Calculated properties

r²SCAN+rVV10 run on trigonal CsNaIn2Bi2 in No. 164 finished: In–Bi nearest-neighbor distance = 3.06 angstrom, Na–In nearest-neighbor distance = 3.32 angstrom, Cs–Bi nearest-neighbor distance = 3.94 angstrom
r2SCAN run on orthorhombic Ba3Ga4 in No. 71 finished: Ba 5d partial density of states at the Fermi level per eV per Ba atom = 0.75, Ga 4s partial density of states at the Fermi level per eV per Ga atom = 0.012, Ga 4p partial density of states at the Fermi level per eV per Ga atom = 0.77
r²SCAN+rVV10 run on orthorhombic NbNi2TeSe in No. 62 finished: 5p orbital population per Te atom (occupied states) = 4.2, mean energy of the filled tellurium 5p states measured from the Fermi level = -3.88 eV, 4p orbital population per Se atom (occupied states) = 4.4, mean energy of the filled selenium 4p states measured from the Fermi level = -3.81 eV
r2SCAN run on orthorhombic V12CoAl3 in No. 47 finished: resistivity × MFP, worst axis = 19.2 ×10⁻¹⁶ Ω m²
r²SCAN+rVV10 shifted to the HSE06 gap run on monoclinic C10H14F3NO3S in No. 4 finished: zero-frequency electronic refractive index = 1.60, electronic contribution to the dielectric constant = 2.55, index of refraction n for 589 nm light = 1.62, long-wavelength Δn = 0.111, 589 nm birefringence = 0.124, Abbe coefficient = 45
r²SCAN with spin–orbit coupling run on orthorhombic HfMoCr in No. 74 finished: orbital moment per Cr atom (M ∥ c) = -0.050 μB, Cr orbital moment for magnetization along the b axis = -0.040 μB
r²SCAN+rVV10 run on trigonal PbGa2Cl2F6 in No. 164 finished: mean atomic volume = 20.2 Å^3/atom
r²SCAN+U run on Zn3Fe2(SeO3)6 in P21/c finished: 3d orbital population per Zn atom (occupied states) = 9.9, mean energy of the filled zinc 3d states measured from the valence band edge = -4.46 eV, 3d orbital population per Fe atom (occupied states) = 5.6, mean energy of the filled iron 3d states measured from the valence band edge = -5.75 eV, 4p orbital population per Se atom (occupied states) = 2.1, mean energy of the filled selenium 4p states measured from the valence band edge = -4.86 eV
r²SCAN+U run on tetragonal Mg30CoCrO32 in No. 123 finished: average Bader charge of Mg = 1.74 e, average Bader charge of Co = 0.72 e, average Bader charge of Cr = 1.79 e, average Bader charge of O = -1.71 e
r2SCAN run on Cu2VO3(AsO4) in Cm finished: total magnetic moment per atom = 0.00 μ_B/atom
r2SCAN run on tetragonal SrFeRhGe2 in No. 119 finished: Fe–Ge nearest-neighbor distance = 2.45 angstrom, Rh–Ge nearest-neighbor distance = 2.45 angstrom, Sr–Ge nearest-neighbor distance = 3.26 angstrom
r2SCAN run on cubic Pu3PbH in No. 221 finished: unsigned on-site spin magnetic moment (Pu, w/ SOC) = 4.65 μB, unsigned on-site spin magnetic moment (Pb, w/ SOC) = 0.22 μB, net spin magnetisation including spin-orbit coupling = 18.38 μB per formula unit
r²SCAN+rVV10 shifted to the HSE06 gap run on monoclinic Cs2CdZn2S4 in No. 12 finished: RI at 589 nm (28° from the c axis) = 2.24, 589 nm refractive index along an indicatrix axis inclined at 10° to a = 2.30, refractive index along the b axis at 589 nm = 2.31
r2SCAN run on beta-MgAgSb in P4/nmm finished: mean atomic volume = 22.2 Å^3/atom; vs lab value: MgAgSb (I-4c2): volume 22.27 Å³/atom (diffraction)
r2SCAN run on tetragonal CrMn2CuN in No. 115 finished: unsigned quadrupole coupling constant (QCC) of Mn = 66.7 MHz, highest NQR transition frequency for Mn = 20.0 MHz, main component Vzz of the EFG tensor at Cu = -0.28 ×10²¹ V/m², asymmetry parameter of the electric field gradient at Cu = 0.00, unsigned quadrupole coupling constant (QCC) of Cu = 1.48 MHz, highest NQR transition frequency for Cu = 0.741 MHz
r2SCAN run on Au9Ga2Bi in P6/mmm finished: mean Au Bader volume = 19.4 Å³, mean Ga Bader volume = 12.0 Å³, mean Bi Bader volume = 23.7 Å³
r²SCAN+rVV10 run on Rb2US3 in C2/m finished: heat of formation = -1.70 eV per atom
r2SCAN run on tetragonal Mg2ZrPt5 in No. 139 finished: Zr 4d partial density of states at the Fermi level per eV per Zr atom = 0.37, Pt 5d partial density of states at the Fermi level per eV per Pt atom = 0.27
r2SCAN run on Rb3NaIr2O9 in P63/mmc finished: Ir 5d partial density of states at the Fermi level per eV per Ir atom = 1.50, O 2p partial density of states at the Fermi level per eV per O atom = 0.55
r2SCAN run on hexagonal Zn3InGa3 in No. 194 finished: bandwidth of hyperbolic dispersion = 0.00 eV, absorptive part ε2 of the interband dielectric function averaged from 800 to 2500 nm = 95
r2SCAN run on tetragonal Ta6CrRu in No. 139 finished: Im ε_inter at ħω = 3 eV = 19, Im ε_inter at ħω = 5 eV = 14
r²SCAN+U+rVV10 shifted to the HSE06 gap run on trigonal RbAgFe2Br8 in No. 147 finished: zero-frequency electronic refractive index = 2.03, electronic contribution to the dielectric constant = 4.13, index of refraction n for 589 nm light = 2.27, long-wavelength Δn = 0.027, 589 nm birefringence = 0.085, lowest photon energy with direct absorption coefficient α_dir ≥ 1 μm⁻¹ = 2.45 eV
r2SCAN run on La2Zn2Sn3 in Cmcm finished: heat of formation = -0.60 eV per atom
r2SCAN run on orthorhombic Y3Pt3InSn2 in No. 38 finished: unscreened plasma frequency = 3.63 eV, root-mean-square Fermi velocity = 5.57 ×10⁵ m/s, λ × ρ0 = 21.4 ×10⁻¹⁶ Ω m², ωp,min = 2.38 eV, ωp,max = 5.21 eV, ρλ along the most favorable axis = 10.9 ×10⁻¹⁶ Ω m²
r2SCAN run on orthorhombic CdZnMnTe3 in No. 44 finished: Néel temperature = 84 K, molecular-field ordering temperature = 207 K, Curie–Weiss temperature = -213 K, magnon energy bandwidth = 22 meV, maximum magnon velocity = 10 km s⁻¹
GW (G₀W₀@r²SCAN) run on monoclinic USb2O6 in No. 12 finished: quasiparticle renormalization factor Z at the VBM = 0.78, Z(CBM) = 0.68
r2SCAN run on orthorhombic Fe2ZrIn in No. 51 finished: main component Vzz of the EFG tensor at Zr = 5.08 ×10²¹ V/m², asymmetry parameter of the electric field gradient at Zr = 0.43, unsigned quadrupole coupling constant (QCC) of Zr = 21.6 MHz, highest NQR transition frequency for Zr = 6.27 MHz, main component Vzz of the EFG tensor at In = 5.72 ×10²¹ V/m², asymmetry parameter of the electric field gradient at In = 0.37
r²SCAN+U run on MgNiFe4O8 in C2/m finished: effective DOS Nv (T = 300 K) = 2.4e+19 cm^-3, VB1–VB2 splitting in the spin channel of the VBM = 0.38 eV, E_VBM − E_VBM(opposite spin) = 0.70 eV
HSE06 run on KPaVO4 in Imma finished: magnitude of the largest V magnetic moment within atomic spheres = 2.24 μB
HSE06 run on monoclinic Ba2CaCuSb2F14 in No. 15 finished: magnitude of the largest Cu magnetic moment within atomic spheres = 0.81 μB
r2SCAN run on alpha-Li2ZnGeS4 finished: electron effective mass for density of states calculations = 3.6 mₑ, Nc at 300 K = 1.7e+20 cm^-3, spacing of the two lowest CBs = 0.00 eV, hole effective mass mh* = 1.4 mₑ, m*_DOS,h = 1.6 mₑ, effective DOS Nv (T = 300 K) = 5.1e+19 cm^-3
r²SCAN+U run on monoclinic CsMo3O9 in No. 12 finished: mean Cs Bader volume = 36.9 Å³, mean Mo Bader volume = 9.4 Å³, mean O Bader volume = 15.2 Å³